We ran DFT (PBEsol) on Ti2NbWN2 (P4mm) (remark: without LO-TO splitting) and found that its top zone-centre optical mode is 598 1/cm. We ran DFT-LDA on orthorhombic SiC (Cmmm, orthorhombic) (at a pressure of 9 GPa) and found that its V/N is 13.1 Å3/atom. Experimentally, SiC (R3m) at ambient pressure has a volume of 10.33 Å³/atom (diffraction). When trigonal RbPtO₆I (P312, trigonal) (at the lattice parameters of KPtO₆I) is calculated with HSE06 hybrid DFT, the computed lowest direct bandgap is 3.864 eV. When PdCu (R-3m) is calculated with r2SCAN+rVV10 (remark: doubtful: it includes the strain energy of another functional's geometry), the heat of formation is -0.09 eV per atom. Experiment gives PdCu (Pm-3m) a formation enthalpy of -25.3 kJ/mol.